elpasolite YNaCs2Br6
functional: r2SCAN+rVV10
mass per unit volume: 4.04 g/cm³
energy relative to the most stable decomposition products: -15 meV atom⁻¹
cohesive energy E_c: 3.70 eV/atom
experiment: YNaCs2Br6 (Fm-3m): density 3.9 g/cm³ (Ce-doped)

Bi2ThCs2 (Ibam)
functional: HSE
calculated VBM–CBM gap: 1.07 eV

SiO2 (C2/c)
functional: GGA-PBE
calculated direct band gap: 5.87 eV
experiment: SiO2 (P42/mnm): optical gap 8.75 eV (single crystal, 290 K, optical absorption threshold)

Cr2RbCsF6 (P4/m)
functional: r²SCAN
mass per unit volume: 4.53 g/cm³
energy relative to the most stable decomposition products: 60 meV atom⁻¹
cohesive energy E_c: 4.25 eV/atom

KNiO5P (Pna2_1)
functional: r2SCAN+U
calculated VBM–CBM gap: 0.00 eV

ScMnIn (Imma)
functional: r²SCAN
site magnetic moment (max.): 3.85 μB
spontaneous magnetization: 0.00 T
magnitude of the spin polarization at the Fermi level: 0.0 %
energy advantage of parallel spin alignment over the best alternative arrangement: -12 meV per magnetic atom

SnTl4Se2S2 (P-1)
functional: r²SCAN
mass per unit volume: 6.82 g/cm³
energy relative to the most stable decomposition products: 6 meV atom⁻¹
cohesive energy E_c: 3.01 eV/atom

BeNi2Ta (Fm-3m)
functional: r2SCAN+rVV10
magnetization M: 0.00 μ_B/atom